Simulation summary

At the r2SCAN meta-GGA level, the (110) face of zinc-blende BP (slab thickness = 4.8 Å) (remark: doubtful: it includes the strain energy of another functional's geometry) shows a surface energy σ of 2.14 J/m^2.

At the DFT-LDA level, monoclinic BiBr4Cl8Cs4Nb (C2/m) (remark: doubtful: it includes the strain energy of another functional's geometry) shows a heat of formation of -1.67 eV/atom.

At the DFT (PBEsol) level, antiperovskite BiCa3N shows a cell parameter a of 4.853 Å. As measured, it has a = 4.888 Å (powder X-ray diffraction).

At the DFT-LDA level, the neutral Al vacancy (site 3 of 4) in triclinic Al4In2NP5 (P1) (24-atom supercell) (remark: doubtful) shows a total magnetic moment per cell of 0.001 μ_B and a max. atomic spin moment ms of 0.000 μ_B.

At the DFT (PBE) level, the (100) face of monoclinic GaInO3 (slab thickness = 19.1 Å) shows an E_vac − E_VBM of 6.63 eV.

At the DFT (PBEsol) level, monoclinic ordered Sn0.375Ge0.625 (Pm) shows a D(E) averaged from about 0.4 eV below to about 0.4 eV above EF of 0.089 states/eV per atom.

According to HSE06@PBE, rock-salt GaN (Fm-3m) has a calculated Eg of 1.67 eV. As measured, GaN (2H, P63mc) has a band gap of 3.39 eV (300 K).

At the r2SCAN meta-GGA level, trigonal CMo3N3Ti (P3m1) shows a magnetization M of 0.09 μB/atom.

At the DFT (PBEsol) level, the neutral Sc vacancy (site 3 of 4) in monoclinic Cl10Sc7 (C2/m) (51-atom supercell) shows an avg. 1NN radial relaxation around the defect (+ outward, − inward) of -0.229 Å and a max. displacement of host atoms of 0.663 Å.

According to r2SCAN meta-GGA, the (110) face of B3 OZn (slab thickness = 8.0 Å) has an electron affinity (EA) of 4.46 eV. Experimentally, OZn (P63mc) has an electron affinity of 4.5 eV.

According to DFT (PBEsol), monoclinic ordered Sc0.6In0.2Al0.2N (Cm) (remark: without LO-TO splitting) has a highest-frequency Γ mode without LO–TO splitting of 598 cm-1.

According to r2SCAN meta-GGA, the (100) face of tetragonal O4SiZr (I-4m2) (slab thickness = 7.4 Å) has an E_vac − E_VBM of 6.05 eV.